formula; space group; case; theory; result; experiment
rock-salt hafnium nitride; No. 225; uniaxial ε_[001] = +3%, ε_⊥ = 0; r²SCAN; "electronic density of states near the Fermi level (within about 0.2 eV) 0.309 states/eV per atom; average Fermi velocity 10.66 10⁵ m/s; Drude plasma energy ħω_p averaged over directions 9.120 eV; in-plane Drude plasma frequency 9.232 eV; c-axis unscreened plasma energy 8.892 eV; ρ × λ (directional average) 6.741 10⁻¹⁶ Ω m²"; HfN (Fm-3m): plasma energy = 7.3 eV (film, 295 K, Drude-Lorentz fit to published optical spectra), plasma energy = 8.01 eV (film, 295 K, Drude-Lorentz fit to published optical spectra)
rhombohedral Ba₂LaSbO₆; No. 148; -; GGA-PBEsol; volume 15.9 Å^3/atom; -